According to LDA, tetragonal Ti2Mo2Ru (I4/mmm) (ε_[100] = -1.2%, uniaxial) has a calculated VBM–CBM gap of 0.00 eV.

According to AM05, Y4Zn2Al (R-3m) has a calculated VBM–CBM gap of 0.00 eV.

At the PBEsol level, monoclinic In3Ga2Sb5 (C2) shows a calculated VBM–CBM gap of 0.00 eV.

According to PBEsol, monoclinic In2MnHf2S6 (C2/m) (remark: doubtful: the gap is so narrow that the bands may be crossed or inverted) has a calculated VBM–CBM gap of 0.02 eV.

At the HSEsol level, β-AgGaO2 shows a calculated VBM–CBM gap of 1.74 eV. When it is measured, the band gap is 2.2 eV (powder).

According to LAK, orthorhombic ZnInPO (Pmc2_1) (ε_[100] = -2.25%, uniaxial) (remark: doubtful: so small a gap may close between the k-points) has a calculated VBM–CBM gap of 0.10 eV.

According to r2SCAN, tetragonal SnGeSe2 (P4/mmm) has a calculated VBM–CBM gap of 0.00 eV.

According to BEEF-vdW, W3VS8 (P-6m2) (on the lattice of W3VSe8) has a calculated VBM–CBM gap of 0.00 eV.

According to HSE06+D3(BJ), monoclinic CH3F (P2_1/c) has a calculated VBM–CBM gap of 8.90 eV.

According to HISS, monoclinic MnAu3Al (P2_1/m) has a calculated VBM–CBM gap of 0.00 eV.

At the MN15 level, monoclinic KrF3 (P2_1/c) (at 1 GPa) shows a calculated VBM–CBM gap of 6.62 eV.

At the LDA level, Hf3Pd2Ni2P4 (Pm) shows a calculated VBM–CBM gap of 0.00 eV.

According to HSE06, ilmenite-type AgSbO3 has a calculated VBM–CBM gap of 1.75 eV. Experimentally, AgSbO3 (R-3) has an optical gap of 2.5 eV (at room temperature, by spectroscopic ellipsometry, on a pressed pellet).

According to HISS, Zr3TaNb8 (R3m) has a calculated VBM–CBM gap of 0.00 eV.

At the HSE06+D3 level, triclinic C28H12F4N4O2S2 (P-1) (at 1 GPa) shows a calculated VBM–CBM gap of 0.76 eV.

According to rev-vdW-DF2, trigonal GeWS2Se2 (P-3m1) has a calculated VBM–CBM gap of 0.00 eV.

At the TASK level, monoclinic Ag4Cd2SiGeS8 (Pm) (under biaxial strain of +2% in the (001) plane) shows a calculated VBM–CBM gap of 2.05 eV.

At the DD-RSH-CAM level, rhombohedral KYbO2 (R-3m) (at the lattice parameters of RbYbO2) (remark: 4f levels left out) shows a calculated VBM–CBM gap of 6.57 eV.

At the HSE06 level, monoclinic Cu3AgCd2Si2Se8 (C2) shows a calculated VBM–CBM gap of 1.48 eV.

At the HSE06 level, a two-dimensional crystal of GeSb2Se4 shows a calculated VBM–CBM gap of 0.41 eV.

According to LDA, orthorhombic Ti2TaAl3 (Cmmm) (ε_[100] = -2.4%, uniaxial) has a calculated VBM–CBM gap of 0.00 eV.

According to HSE06, tetragonal FeSb2O6 (P4_2/mnm) has a calculated VBM–CBM gap of 0.00 eV.

At the MS-B86bl level, orthorhombic MgSnSTe (Amm2) shows a calculated VBM–CBM gap of 0.00 eV.

According to PBEsol, Si2CGe (Cmm2) (+2% uniaxial strain along [001]) has a calculated VBM–CBM gap of 0.00 eV.

According to HSE06, orthorhombic PbHg4S2Se3 (Imm2) has a calculated VBM–CBM gap of 0.66 eV.

At the HSE06 level, NaLiInGaS4 (P1) shows a calculated VBM–CBM gap of 1.68 eV.

At the PBEsol+DMFT level, K2NbBr4I2 (I4/mmm) shows a calculated VBM–CBM gap of 0.00 eV.

At the HSEsol level, monoclinic Ag3AsO4 (C2/c) shows a calculated VBM–CBM gap of 1.17 eV. Experimentally, Ag3AsO4 (P-43n) has a band gap of 1.55 eV (powder, diffuse reflectance).

According to PBEsol, rhombohedral Pb3CdS2Se2 (R3m) has a calculated VBM–CBM gap of 0.40 eV.

At the HSE06 level, V3Al (P63/mmc) shows a calculated VBM–CBM gap of 0.00 eV. Measurements on V3Al (phase not stated) find a band gap of 0 eV (a metal, no gap).

At the r2SCAN0 level, trigonal HfZr3S6Se2 (P3m1) shows a calculated VBM–CBM gap of 1.79 eV.

At the DD-RSH-CAM level, rhombohedral Pb2GeI6 (R-3m) shows a calculated VBM–CBM gap of 2.72 eV.